First-principles data

BaTa₄O₆ (P4/mmm) | r²SCAN | volume: 13.1 Å³/atom
Ge₅SnS₅Te (P3m1) | SevenNet-l3i5 (machine-learned potential) | volume: 26.3 Å³/atom
Hf₂TiCrN₄ (Imma), Imma ordered phase, 62% dissimilar pairs | MACE-MPA-0 (machine-learned potential) | volume: 10.5 Å³/atom
Mg₂Sn₂SiO₈ (C2/m) | GGA-PBEsol | volume: 11.4 Å³/atom
MnCo₂Se₄ (C2/m) | r²SCAN | volume: 18.1 Å³/atom
CuO (R3m), biaxially strained by +1.6% in the (0001) plane | GGA-PBEsol | volume: 11.2 Å³/atom; vs experiment: unstrained CuO (C2/c): volume 10.13 Å³/atom (diffraction)
Ti4IrNi3 (R-3m), -1.6% biaxial strain in the (0001) plane | r²SCAN | volume: 13.6 Å³/atom
TiPt2Al5 (I4/mmm), -2.4% uniaxial strain along [100] | GGA-PBEsol | volume: 14.9 Å³/atom
Si3C2Sn (P3m1), at 4 GPa | CHGNet 0.3.0 (machine-learned potential) | volume: 14.7 Å³/atom
IrGa₂ (C2/m) | MACE-MPA-0 (machine-learned potential) | volume: 15.7 Å³/atom; vs experiment: IrGa2 (Cmcm): volume 15.32 Å³/atom (diffraction)
Cu2Au3Ge (Cmmm) | BEEF-vdW | volume: 16.6 Å³/atom
CsSrH₃ (Pm-3m) | LDA | volume: 21.0 Å³/atom
Al2AgCu4 (R3m) | EAM (force field) | volume: 14.2 Å³/atom
Ti₃VTe₆ (R-3) | r²SCAN | volume: 26.0 Å³/atom
PbCdSn₂SeS₃ (Cm) | GGA-PBEsol | volume: 24.0 Å³/atom
MgMnRhPt (F-43m) | HSE | volume: 14.9 Å³/atom